* NaS$_{2}$ (P$\bar{3}$m1): PBE+D3(BJ) volume per atom 18.6 Å³ per atom [measured: NaS2 (I-42d): volume = 22.62 Å³/atom (diffraction)]
* vacancy-ordered double perovskite Rb$_{2}$TiCl$_{6}$: PET-OMAD-S (machine-learned potential) volume per atom 27.0 Å³ per atom [measured: volume = 27.13 Å³/atom (diffraction)]
* ordered LiTa$_{0.5}$Nb$_{0.5}$O$_{3}$ (R3): PET-OMat-S+D3(BJ) (machine-learned potential) volume per atom 10.6 Å³ per atom
* Ba$_{2}$TiSnO$_{6}$ (Fm$\bar{3}$m), 6 GPa: DFT (r2SCAN) volume per atom 13.0 Å³ per atom
* Al$_{2}$B$_{2}$N$_{3}$Sb (Amm2), 4 GPa: DFT-PBE volume per atom 13.8 Å³ per atom
* InGaO$_{3}$ (R3c): optB88-vdW volume per atom 11.5 Å³ per atom [measured: InGaO3 (P63/mmc): volume = 11.42 Å³/atom (diffraction)]
* ordered Sn$_{0.25}$Ge$_{0.5}$Si$_{0.25}$O$_{2}$ (Imm2), 4 GPa: rigid-ion Morse (force field) volume per atom 9.6 Å³ per atom
* GeSi5N8 (Pm), -2.4% biaxial strain in the (001) plane: GFN1-xTB (tight binding) volume per atom 11.2 Å³ per atom
* ZrTaNb$_{2}$N$_{4}$ (P4/mmm): DFT-PBEsol volume per atom 10.8 Å³ per atom
* cubic inverse perovskite Ba$_{3}$NSb: DFT-PBEsol volume per atom 32.9 Å³ per atom
* Al$_{3}$As$_{2}$Sb (P3m1): DFT-PBE (remark: doubtful) volume per atom 25.7 Å³ per atom
* cubic SrTiO$_{3}$: optB88-vdW volume per atom 12.2 Å³ per atom [measured: volume = 11.91 Å³/atom (diffraction)]
* YPbPI2 (P-6m2): rVV10 volume per atom 42.4 Å³ per atom
* BaAl$_{2}$ZrO$_{6}$ (P4/mmm): DFT (r2SCAN) volume per atom 10.5 Å³ per atom
* α-Ti$_{2}$O$_{3}$: GFN1-xTB (tight binding) volume per atom 9.5 Å³ per atom [measured: volume = 10.44 Å³/atom (diffraction)]
* InGa2Sb3 (I-4m2): r²SCAN+D3(BJ) volume per atom 30.4 Å³ per atom